Computed values

We ran PBE0 on tetragonal BaTiO3 (space group P4mm) (+0.5% biaxial strain in the (100) plane) and found that its computed lowest direct bandgap is 4.543 eV. Measurements on unstrained BaTiO3 (tetragonal, P4mm) find a smallest direct gap of 3.13 eV (single crystal, 298 K, from k^2 extrapolation, optical absorption edge).
We ran HSE06 on Ga2In2Se3Te (space group P3m1, trigonal) (+0.5% biaxial strain in the (0001) plane) and found that its computed lowest direct bandgap is 0.580 eV.
We ran GW (G₀W₀@PBE) on MgZn3O4 (space group Pm) (at 8 GPa) and found that its computed lowest direct bandgap is 2.674 eV. When Mg0.25Zn0.75O (alloy, wurtzite, P63mc) is measured, the band gap is 3.8 eV (film, 300 K, optical absorption).
We ran HSEsol on HgPbSe2 (space group P3m1) and found that its computed lowest direct bandgap is 1.245 eV.
When Mo4SeTe7 (space group P3m1, trigonal) is calculated with rev-vdW-DF2, the computed lowest direct bandgap is 0.651 eV.
We ran LDA on Mo2SeTe3 (space group P-6m2) (-2% biaxial strain in the (0001) plane) and found that its computed lowest direct bandgap is 0.658 eV.
When a nanosheet of In2SSe (-1.5% biaxial strain in its plane) is calculated with HSE06@PBE, the computed lowest direct bandgap is 2.955 eV.
When GeMgO3 (space group P4mm, tetragonal) is calculated with GW (G₀W₀@LDA), the computed lowest direct bandgap is 4.508 eV. Experiment gives GeMgO3 (Pbca) an optical gap of 5.68 eV (polycrystal, 295 K, diffuse reflectance).
When Sn3GeO4 (space group P21) (-1% biaxial strain in the (010) plane) is calculated with r²SCAN, the computed lowest direct bandgap is 1.678 eV.
We ran HSE06 on FRb (space group Fm-3m, cubic) and found that its computed lowest direct bandgap is 8.301 eV. As measured, it has a band gap of 10.4 eV.
When a nanosheet of HfSSe is calculated with PBE, the computed lowest direct bandgap is 1.654 eV.
When Ga6N5P (space group P31m, trigonal) is calculated with HSE06@PBE, the computed lowest direct bandgap is 2.449 eV.
When rock-salt PbTe is calculated with HSE06, the computed lowest direct bandgap is 1.070 eV. In the lab, it shows a smallest direct gap of 0.32 eV (rocksalt, 300 K, direct).
We ran PW91 on BaO6SrZr2 (space group Pmm2, orthorhombic) (-3% uniaxial strain along [100]) and found that its computed lowest direct bandgap is 3.696 eV.
When BaF6GaLi (space group P-31c, trigonal) (+1% uniaxial strain along [0001]) is calculated with HSE06@PBE, the computed lowest direct bandgap is 8.383 eV.
We ran PBEsol on Ga3O6Y (space group R3, rhombohedral) and found that its computed lowest direct bandgap is 2.776 eV.
We ran LDA on defect chalcopyrite In2Se4Zn (+0.75% biaxial strain in the (001) plane) and found that its computed lowest direct bandgap is 0.865 eV. When unstrained In2Se4Zn (thiogallate, I-4) is measured, the smallest direct gap is 1.82 eV (300 K, optical).
We ran HSE06 on Bi3SbTe6 (space group Pm, monoclinic) (+1.2% uniaxial strain along [100]) and found that its computed lowest direct bandgap is 0.660 eV.
When Cl2KNa (space group P4/mmm, tetragonal) is calculated with TPSS, the computed lowest direct bandgap is 5.210 eV.
When PbS5Sn4 (space group I4/mmm, tetragonal) is calculated with HSE06, the computed lowest direct bandgap is 0.171 eV.
When O6PbSn2Sr (space group P4/mmm, tetragonal) is calculated with PBE, the computed lowest direct bandgap is 2.411 eV.
When In5P4As (space group I-4) is calculated with HSE06, the computed lowest direct bandgap is 1.252 eV.
When Ba2O6TiZr (space group P4/mmm, tetragonal) is calculated with r2SCAN+rVV10, the computed lowest direct bandgap is 2.410 eV.
When K2NiF4-type O4SnSr2 (space group I4/mmm, tetragonal) (+2% biaxial strain in the (001) plane) is calculated with GLLB-SC, the computed lowest direct bandgap is 5.601 eV. Experimentally, unstrained O4SnSr2 (Cmce) has an optical gap of 4.6 eV (roughly, at an unstated temperature, by optical absorption).
When h-O3W (space group P6/mmm, hexagonal) is calculated with PBEsol, the computed lowest direct bandgap is 1.397 eV. Experimentally, O3W (P21/c) has a smallest direct gap of 3.5 eV (direct optical gap, photoelectrochemical).
When BaCaH4 (space group P-6m2, hexagonal) is calculated with LDA, the computed lowest direct bandgap is 2.076 eV.
We ran HSE06@PBE on corundum-type Ga2O3 (+3% shear strain between [0001] and [1-100]) and found that its computed lowest direct bandgap is 4.582 eV. Experiment gives unstrained Ga2O3 (α (corundum), R-3c) a smallest direct gap of 5.3 eV.
When pyrochlore Cd2O7Ta2 (+6.75% shear strain between [001] and [110]) is calculated with HSE06@PBE, the computed lowest direct bandgap is 4.051 eV.
We ran r2SCANh on Cd2S3SeZn2 (space group R3m, rhombohedral) (+3% uniaxial strain along [0001]) and found that its computed lowest direct bandgap is 1.300 eV.
When CdMg2O6Zn3 (space group Cm, monoclinic) is calculated with HSE06@PBE, the computed lowest direct bandgap is 2.540 eV.
When NaPSeTe (space group P3m1, trigonal) is calculated with PBEsol (remark: doubtful: the gap is so narrow that the bands may be crossed or inverted), the computed lowest direct bandgap is 0.184 eV.
We ran HSE06@PBE on HfLi8O6 (space group R-3, rhombohedral) (+1% uniaxial strain along [0001]) and found that its computed lowest direct bandgap is 7.163 eV.